| crystal | space group | method | remark | result | expt. |
|---|---|---|---|---|---|
| Al1 In2 O4 Sc1 | No. 164 | PBE+U | doubtful | Hill shear modulus 63.22 GPa; polycrystalline Young's modulus (Hill) 162.3 GPa; C11 219.9 GPa; C12 85.78 GPa; C13 44.18 GPa; C33 347.8 GPa | - |
| galena (PbS) | Fm-3m | LDA | - | Hill shear modulus 35.04 GPa; polycrystalline Young's modulus (Hill) 89.15 GPa; C11 164.0 GPa; C12 15.89 GPa; C44 20.12 GPa; ν$_{VRH}$ 0.272 | shear modulus 31.9 GPa (galena, 298 K, isotropic average), Young's modulus 84 GPa (cubic, polycrystal, 293 K), C11 127 GPa (rock salt, 300 K), C12 29.8 GPa (cubic), C44 23 GPa (300 K), Poisson's ratio 0.27 (cubic, polycrystal, 293 K) |
| Na1 P2 Sb1 Se6 | No. 5 | MACE-MPA-0+D3(BJ) (machine-learned potential) | - | Hill shear modulus 8.79 GPa; polycrystalline Young's modulus (Hill) 23.56 GPa; ν$_{VRH}$ 0.340 | - |
| In1 S3 Sc3 Se3 | No. 160 | PET-OMAD-S+D3(BJ) (machine-learned potential) | - | Hill shear modulus 21.72 GPa; polycrystalline Young's modulus (Hill) 56.64 GPa; C11 105.8 GPa; C12 40.82 GPa; C13 22.92 GPa; C33 65.93 GPa | - |
| orthorhombic tridymite (silicon dioxide) | No. 20 | PBEsol | - | Hill shear modulus 25.64 GPa; polycrystalline Young's modulus (Hill) 51.90 GPa | SiO2 (P3221): shear modulus 44.1 GPa (single crystal, Hill average of measured single-crystal constants); SiO2 (amorphous, fused quartz): Young's modulus 73 GPa |
| Al1 Au1 O2 | No. 166 | PBE | - | Hill shear modulus 72.31 GPa; polycrystalline Young's modulus (Hill) 190.4 GPa; C11 291.9 GPa; C12 91.43 GPa; C13 91.63 GPa | - |
| aluminum (Al) | - | PET-MAD-S 1.6 (machine-learned potential) | - | Hill shear modulus 31.25 GPa; polycrystalline Young's modulus (Hill) 83.36 GPa; C11 115.2 GPa; C12 67.52 GPa; C44 37.45 GPa | shear modulus 26.2 GPa (high purity, annealed), Young's modulus 69 GPa (bulk), C11 106.8 GPa (single crystal, 298 K, adiabatic), C12 61.3 GPa (cubic, single crystal, 298 K), C44 28.5 GPa (cubic, single crystal, 298 K) |
| ordered HgSe$_{0.5}$Te$_{0.5}$ | No. 3 | SevenNet-l3i5 (machine-learned potential) | - | Hill shear modulus 5.65 GPa; polycrystalline Young's modulus (Hill) 13.81 GPa | - |
| S2 W1 Zr1 | No. 25 | PET-MAD-S 1.6 (machine-learned potential) | - | Hill shear modulus 69.92 GPa; polycrystalline Young's modulus (Hill) 184.0 GPa; ν$_{VRH}$ 0.316; speed of sound (longitudinal, polycrystalline) 5.418 km s⁻¹; transverse wave speed c$_{T}$ in a polycrystalline solid 2.812 km s⁻¹; θ$_{D}$^el 372.4 K | - |
| rock-salt barium monoxide | - | PBE | - | Hill shear modulus 35.38 GPa; polycrystalline Young's modulus (Hill) 90.74 GPa; C11 116.4 GPa; C12 46.09 GPa; C44 35.52 GPa | shear modulus 36.7 GPa (rock salt, 280 K, adiabatic, Hill average of single-crystal constants, ultrasonic pulse), C11 122 GPa (cubic, single crystal, 298 K), C12 50.03 GPa (rock salt, 298 K), C44 34.4 GPa (rocksalt) |
| ordered In$_{0.5}$Al$_{1.5}$O$_{3}$ | No. 8 | MACE-MPA-0 (machine-learned potential) | - | Hill shear modulus 56.73 GPa; polycrystalline Young's modulus (Hill) 152.0 GPa; ν$_{VRH}$ 0.340; speed of sound (longitudinal, polycrystalline) 7.193 km s⁻¹; transverse wave speed c$_{T}$ in a polycrystalline solid 3.544 km s⁻¹; θ$_{D}$^el 537.2 K | - |
| rock-salt tin antimonide | - | PET-OMat-S (machine-learned potential) | - | Hill shear modulus 25.27 GPa; polycrystalline Young's modulus (Hill) 64.57 GPa; C11 124.5 GPa; C12 10.39 GPa; C44 13.60 GPa | - |
| ordered K$_{1.5}$Rb$_{1.5}$Bi | No. 187 | MACE-MPA-0 (machine-learned potential) | - | Hill shear modulus 3.49 GPa; polycrystalline Young's modulus (Hill) 9.38 GPa; C11 15.03 GPa; C12 10.99 GPa; C13 4.43 GPa; C33 21.16 GPa | - |
| ordered ZrCoSb$_{0.75}$As$_{0.25}$ | No. 215 | PET-OMat-S (machine-learned potential) | - | Hill shear modulus 80.85 GPa; polycrystalline Young's modulus (Hill) 201.8 GPa; C11 267.9 GPa; C12 66.50 GPa; C44 69.79 GPa; ν$_{VRH}$ 0.248 | - |
| ordered Si$_{0.125}$Ge$_{0.875}$ | No. 215 | GFN1-xTB (tight binding) | - | Hill shear modulus 34.74 GPa; polycrystalline Young's modulus (Hill) 89.36 GPa; C11 105.3 GPa; C12 51.72 GPa; C44 41.36 GPa | - |
| B1 In6 N8 Sc1 | No. 111 | MACE-MPA-0 (machine-learned potential) | - | Hill shear modulus 48.66 GPa; polycrystalline Young's modulus (Hill) 128.6 GPa; C11 158.9 GPa; C12 96.27 GPa; C13 100.3 GPa; C33 170.2 GPa | - |